monoclinic HfMoGe4 (C2/m, No. 12), fixed NbMoGe4 cell; r2SCAN; minimum optical phonon frequency ω_min at the Γ point (imaginary modes negative): 136.3 1/cm
trigonal Li3Lu2ScTe6 (P-31m, No. 162); r2SCAN; average electronic part of the relative permittivity: 8.327; n_avg (long-wavelength limit, mean over directions): 2.886
tetragonal BaAgGe3 (I4mm, No. 107); PET-OMAD-S (machine-learned potential); Voigt–Reuss–Hill shear modulus: 26.48 GPa; Young's modulus E in the Hill approximation: 69.29 GPa; elastic stiffness coefficient c11: 88.11 GPa; elastic stiffness coefficient c12: 52.01 GPa; elastic stiffness coefficient c13: 43.61 GPa; elastic stiffness coefficient c33: 87.81 GPa
orthorhombic Ti2In (Cmcm, No. 63); optB88-vdW; formation energy from the elements: -0.13 eV/atom
cinnabar (HgS), -1.6% isotropic strain within the (11-20) plane; r2SCAN+D4+SOC; V/N: 23.9 Å³/atom; vs experiment: unstrained HgS (P3221): volume 23.55 Å³/atom (diffraction)
CdHOBr (P63mc), +4.5% biaxial strain in the (0001) plane; r2SCAN; strain energy per atom: 18.62 meV/atom; average in-plane normal stress (+ tensile, − compressive): 3.825 GPa
Au2AgZn (P4/mmm); HISS; minimum optical phonon frequency ω_min at the Γ point (imaginary modes negative): 64.61 1/cm
tetragonal Rb2MnCl5Br (I4mm, No. 107); r2SCAN (remark: without LO-TO splitting); top zone-centre optical mode: 342 1/cm
tetragonal Ca2MgCrO6 (I4/m, No. 87); PBEsol; density: 3.942 g/cm^3; average nearest-neighbor distance: 1.951 Å; length of lattice vector a: 5.259 Å; lattice parameter c: 7.691 Å; average nearest-neighbor distance at the 12-coordinate Ca site: 2.675 Å
Sr2CuZn (Amm2); PET-MAD-S 1.6 (machine-learned potential); bulk modulus B_0: 24 GPa
B2 FeSi; CHGNet 0.3.0 (machine-learned potential) (remark: without LO-TO splitting); top zone-centre optical mode: 90 1/cm; vs experiment: FeSi (cubic B20, P213): highest zone-centre phonon 454 cm⁻¹ (single crystal, 4 K, far-infrared reflectivity)
MgHfRh4Zn2 (P4/mmm); MACE-MPA-0 (machine-learned potential); formation energy from the elements: -0.69 eV/atom